First-principles data

## wurtzite CdSe (P63mc, hexagonal)
LDA results
CBM effective mass: 0.04 m_e
measured: electron mass 0.13 m_e (wurtzite, 300 K)

## cubic perovskite CdCsF3
optB88-vdW results
CBM effective mass: 0.41 m_e

## ordered Mg0.5Zn0.5O (P-4m2, tetragonal)
PBE+rVV10L results
CBM effective mass: 0.26 m_e

## O2Zr (P42/nmc, tetragonal), +2% [110] uniaxial strain
PBEsol results
CBM effective mass: 0.74 m_e

## CCdSe3 (R-3c, rhombohedral)
PBEsol results
remark: doubtful: the gap is so narrow that the bands may be inverted
CBM effective mass: 0.28 m_e

## antifluorite Rb2Se (Fm-3m)
r2SCAN results
CBM effective mass: 0.33 m_e

## sphalerite TeZn, biaxially strained by -1.5% in the (110) plane
RPBE results
CBM effective mass: 0.11 m_e
measured: unstrained TeZn (F-43m): electron mass 0.13 m_e

## zinc-blende GaP (F-43m, cubic), under biaxial strain of +1.6% in the (001) plane, other dimensions fixed
AM05 results
CBM effective mass: 0.33 m_e
measured: unstrained GaP (F-43m): electron mass 0.254 m_e

## NaLi5S3 (Imm2)
WC results
remark: doubtful
CBM effective mass: 0.43 m_e

## antifluorite K2Se, fixed K2S cell
PBE+D3(BJ) results
CBM effective mass: 0.32 m_e

## N2SiZn (P3m1, trigonal), under biaxial strain of +2% in the (10-10) plane, other dimensions fixed
PBE results
CBM effective mass: 0.18 m_e

## c-AsB, biaxially strained by +0.8% in the (111) plane
MS2 results
CBM effective mass: 0.30 m_e

## BGeLiO4 (I-4, tetragonal), biaxially strained by +0.8% in the (001) plane
r2SCAN+rVV10 results
CBM effective mass: 0.58 m_e

## CaCsH3 (Pm-3m, cubic)
GLLB-SC results
CBM effective mass: 0.48 m_e

## NaCl-type SeSr
WC results
CBM effective mass: 0.37 m_e

## 2H-SnS2 (P-3m1), -3% biaxial strain in the (0001) plane, other dimensions held
PBE+rVV10L results
CBM effective mass: 0.39 m_e

## 3R-AlCuO2
PBE results
CBM effective mass: 0.66 m_e

## cubic Na3Sb (Fm-3m, cubic)
LDA results
CBM effective mass: 0.06 m_e

## ordered Sc0.5Al0.5N (P-4m2, tetragonal), biaxially strained by +1.5% in the (100) plane
LDA results
CBM effective mass: 0.62 m_e

## ordered Ge0.5Si0.5C (R3m, rhombohedral), biaxially strained by +1.6% in the (0001) plane
SCAN results
CBM effective mass: 0.32 m_e

## rock-salt SSr (Fm-3m, cubic), +0.5% [001] uniaxial strain
PBEsol results
remark: doubtful
CBM effective mass: 0.40 m_e

## ordered In0.5Al0.5N (R3m, rhombohedral)
PBE results
CBM effective mass: 0.14 m_e

## BaO6Sb2 (P-31m, trigonal)
PBEsol results
CBM effective mass: 0.42 m_e

## C (Fd-3m)
PBE results
CBM effective mass: 0.40 m_e
measured: electron mass 0.386 m_e (diamond, single crystal, conductivity, time-resolved cyclotron resonance)

## iron pyrite (FeS2), 15 GPa
PBE results
CBM effective mass: 0.33 m_e

## antifluorite Rb2Te
LDA results
CBM effective mass: 0.28 m_e

## wurtzite BP, biaxially strained by +2.4% in the (11-20) plane
GFN1-xTB (tight binding) results
CBM effective mass: 0.20 m_e
measured: unstrained BP (zincblende, F-43m): electron mass 0.67 m_e (300 K)

## GaHSnSr (P3m1, trigonal)
PBE results
remark: doubtful
CBM effective mass: 0.03 m_e

## HgNa2O2 (I4/mmm, tetragonal), biaxially strained by -3% in the (001) plane
r2SCAN results
CBM effective mass: 0.61 m_e

## HfPtSi (F-43m, cubic), biaxially strained by +1.2% in the (001) plane
GLLB-SC results
remark: doubtful
CBM effective mass: 0.95 m_e

## BrKO3 (R3m, rhombohedral), biaxially strained by +2.4% in the (0001) plane
PBEsol results
CBM effective mass: 0.68 m_e

## beta-CN2Sr, biaxially strained by -0.8% in the (0001) plane
LDA results
CBM effective mass: 0.55 m_e